Calculated properties

[r2SCAN] scheelite-type rubidium periodate: crystal density = 4.01 g/cm^3, energy relative to competing phases = 83 meV/atom, E_coh = 2.99 eV/atom; vs measured: density = 3.918 g/cm³ (tetragonal, given as specific gravity)
[HSE06] Lu(BF4)F2 (P21/m, no. 11): theoretical minimum direct energy gap = 9.66 eV
[r2SCAN] ScOs2Sb (Fm-3m): V/N = 16.2 Å³/atom
[r2SCAN+rVV10] LiBiI4 (P2/c, no. 13): total magnetic moment per atom = 0.00 μB/atom
[PBEsol] Sc3InO (Pm-3m, no. 221): e-ph-limited resistivity at 300 K, minimised over current direction = 26.28 uOhm cm, ratio of the largest to the smallest principal resistivity = 1.00, electron-phonon resistivity at 77 K in the Ziman approximation = 2.44 uOhm cm, phonon-limited TCR at 300 K = 0.402 % per K, Drude scattering time τ at 300 K = 15.3 fs, plasma frequency (PBEsol) = 3.49 eV
[r2SCAN, for the best-conducting or the mean polarisation] LiGaAl (I4mm): lowest plasmon energy (best-conducting or mean polarization) = 13.69 eV
[r2SCAN+rVV10] TeO2 (tellurium dioxide) (Pnma, no. 62): V/N = 14.2 Å³/atom; vs measured: TeO2 (P41212): volume = 14.66 Å³/atom (diffraction)
[HSE06] sillimanite (Al2SiO5): electronic dielectric constant = 2.69, lowest optical phonon frequency ω_opt(Γ) = 116 cm-1, max. Gamma-point phonon frequency (incl. LO/TO splitting) = 1241 cm-1